DFT results

r²SCAN gives MgCu2GeTe3Se [Cm] a crystallographic density Dx of 5.293 g/cm^3, an average distance from each atom to its closest neighbor of 2.504 Å, a lattice constant a of 8.565 Å, a lattice constant b of 8.570 Å, a c-axis lattice parameter of 7.228 Å and an angle between the a and c axes of the conventional cell of 125.8 °.

GGA-PBEsol predicts that L1₂-ordered Pt3Ag (+2.4% biaxial strain in the (001) plane) has an average volume per atom of 15.5 Å3/atom. When unstrained Pt3Ag (Pm-3m) is measured, the volume is 14.83 Å³/atom (diffraction).

r2SCAN+SOC predicts that HfO [P-62m] has a density of states within about 0.2 eV of the Fermi energy of 0.024 states/eV per atom.

r2SCAN+rVV10 predicts that Ag2HgSnSe4 [I-42m] has an average volume per atom of 27.7 Å3/atom. As measured, Ag2HgSnSe4 (Pmn21) has a volume of 27.13 Å³/atom (diffraction).